According to r²SCAN+U, CuNi3O4 (space group Cmmm) has a shear elastic modulus of 92 GPa and a modulus of elasticity in tension of 240 GPa. At the HSEsol level, fluorine peroxide (space group C2, No. 5) shows a magnetic moment of 0.00 Bohr magnetons per atom. According to r2SCAN, LiMn2B7 (space group Pm) has an enthalpy of formation of -0.01 eV/atom. According to r2SCAN, Sc₄Mo₅C₉ (scandium molybdenum carbide) (space group P6̄m2, No. 187) has a mass density of 6.44 g/cc, an energy relative to competing phases of 13 meV/atom, a cohesive energy Ec of 6.68 eV/atom and a density of states at the Fermi level of 0.58 per eV per atom. At the r2SCAN level, TaTiBaRbO₆ (space group R3m, No. 160) shows a volume per atom of 13.2 Å3/atom. According to r2SCAN, Ca2In2O5 (space group Pnma) has an enthalpy of formation of -2.41 eV/atom. At the r2SCAN level, Y2Sc3O7 (space group C2/m) shows an energy width ΔE of the transparent range above the lowest plasmon resonance of 3.87 eV, a hyperbolic window width ΔE of 0.27 eV, a metric chroma (C*) of 22, a perceptual lightness L* of 33, an a* (CIE 1976 L*a*b*) of 21 and a b* color value (+ yellow, − blue) of 2. According to ensemble Monte Carlo (on r²SCAN's valleys corrected by HSE06), ordered MgSe₀.₅S₀.₅ (space group P4̄m2, No. 115) has an electron drift velocity vd at E = 100 kV/cm of 1.36 10⁷ cm/s. According to PBEsol, CaHfZrN₃ (calcium hafnium zirconium nitride) (space group P3m1, No. 156) has an enthalpy of formation of -1.78 eV/atom. According to r2SCAN, IrSb (space group P63/mmc) has a volume per atom of 19.5 Å3/atom. According to r2SCAN, Sc3Ir4In (space group Im-3m) has an enthalpy of formation of -0.93 eV/atom. According to r2SCAN, ScHfN₂ (scandium hafnium nitride) (space group P3̄m1, No. 164) (ISPIN = 1) has a calculated E_gap of 0.00 eV. At the a thermal average over PBEsol's bands (fitted to HSE06's) level, copper aluminium disulphide (space group Pmc2₁, No. 26) (carriers: electrons) shows a HSE06 conductivity effective mass of electrons of 0.280 m_e. According to r2SCAN, the (211) face of NiBeSi (nickel beryllium silicide) (space group F4̄3m, No. 216) (ISPIN = 1) has a γ_surf of 1.50 J/m2. At the r²SCAN+rVV10 level, the (100) surface of CsRbCd3Te4 (space group Ima2) shows a γ_surf of 0.28 J/m2. At the r2SCAN level, thortveitite (scandium pyrosilicate) (temperature: 300) shows a κL,c(300 K) from DFT (r2SCAN) + phonon BTE of 11.28 W/m-K and a r2SCAN-calculated κph/CLTE at T = 300 K of 3.85 MW/m. Measurements on it find a thermal conductivity of 9.3 W/(m K) (polycrystal, 295 K, steady-state thermoreflectance). At the r²SCAN+rVV10 level, GaSn₂Ge₂ (gallium tin germanide) (space group I4̄, No. 82) (wavelength: 633, thickness: 10) shows a minimum principal-axis plasma energy ħω_p,min of 4.12 eV, a ratio of the two largest principal plasma energies (smaller/larger) of 0.96, a reflectance at 633 nm of 35 %, a plasmonic quality factor −ε1/ε2 at 633 nm of 0.00, a perceptual lightness L* of 64 and an a* (CIE 1976 L*a*b*) of 4. According to r2SCAN, Cu2HgSiTe4 (space group I-4) has a mass density of 6.41 g/cc, an energy relative to competing phases of 19 meV/atom and a cohesive energy Ec of 2.88 eV/atom. When Cu2HgSiTe4 (tetragonal, I-42m) is measured, the density is 6.5416 g/cm³ (calculated from X-ray cell). At the r²SCAN+rVV10 level, AlGaHgSiAs₄ (space group I4̄, No. 82) shows a mass density of 5.61 g/cc, an energy relative to competing phases of 26 meV/atom and a cohesive energy Ec of 3.35 eV/atom. At the Boltzmann equation in PET-MAD, on a structure that the potential relaxed and DFT didn't level, K₅CaCu₅O₆ (potassium calcium copper oxide) (space group C2/m, No. 12) (temperature: 300) shows an off-diagonal share of the lattice thermal conductivity at 300 K in an MLIP-based BTE calculation of 16.71 %, a Γ_4ph/Γ_total of heat-carrying modes (300 K, BTE, ML potential) of 6.8 %, a cutoff MFP giving half of the total lattice thermal conductivity at 300 K by the BTE with a machine-learned force field of 20.5 nm, a phonon thermal conductivity along a at 300 K from the BTE with MLIP force constants of 1.49 W/m-K, a MLIP-based phonon thermal conductivity in the b direction at 300 K from Boltzmann transport theory of 1.82 W/m-K and a c-axis κ_lat at 300 K from Boltzmann transport with a machine-learned force field of 2.15 W/m-K. At the rev-vdW-DF2 level, Bi₂Sn₂Te₃ (bismuth tin telluride) (space group R3̄m, No. 166) shows a mass density of 7.49 g/cc, an energy relative to competing phases of 67 meV/atom and a density of states at the Fermi level of 0.69 per eV per atom. According to r²SCAN+U, Sm₇Mo₇O₃₀ (samarium molybdenum oxide) (space group P1̄, No. 2) has a shear elastic modulus of 36 GPa and a modulus of elasticity in tension of 96 GPa. According to r2SCAN, GaAlN2 (space group Pmc21) has a volume per atom of 10.9 Å3/atom. At the r²SCAN, of the electrons alone, at long wavelengths level, LaAcBe₂O₅ (lanthanum actinium beryllium oxide) (space group Cc, No. 9) shows a linear birefringence of 0.058 and an optical index n of 2.030. According to Boltzmann equation in r²SCAN, CrRh3O6 (space group R-3) (remark: without scattering by spins) has a κL anisotropy (max/min) at 300 K from the r²SCAN phonon BTE of 1.04, a lowest principal lattice thermal conductivity at 300 K from the phonon Boltzmann equation with r2SCAN force constants of 44.79 W/m-K and an orientationally averaged κ_lat at 300 K from r2SCAN of 46.1 W/m-K. According to r2SCAN, intermetallic ZrAuAl (space group F4̄3m, No. 216) has a shear elastic modulus of 60 GPa and a modulus of elasticity in tension of 156 GPa. According to r²SCAN, intrinsic part, bands filled at 300 K, Ir₃Bi₂S₂ (iridium bismuth sulfide) (space group R3̄m, No. 166) has a spin Hall conductivity (r2SCAN) of 521 ħ/e S/cm and a collinear spin Hall conductivity from r2SCAN with spins parallel to the spin current of 546 ħ/e S/cm. At the r2SCAN level, LiTiO₂ (lithium titanium oxide) (space group I4₁/amd, No. 141) shows a bulk elastic modulus of 174 GPa. According to r²SCAN+rVV10, a Te₈S(110) slab (space group C2, No. 5) has a γ_surf of 0.22 J/m2. At the r2SCAN level, YNiZnSi₂ (yttrium nickel zinc silicide) (space group P4/nmm, No. 129) shows a magnetic moment of 0.00 Bohr magnetons per atom. According to r2SCAN, YAg₃S₃ (yttrium silver sulfide) (space group R3̄, No. 148) has a shear elastic modulus of 10 GPa and a modulus of elasticity in tension of 29 GPa. At the r²SCAN, of the electrons alone, at long wavelengths level, InSi2P (space group P21/m) shows a linear birefringence of 0.197 and an optical index n of 3.349.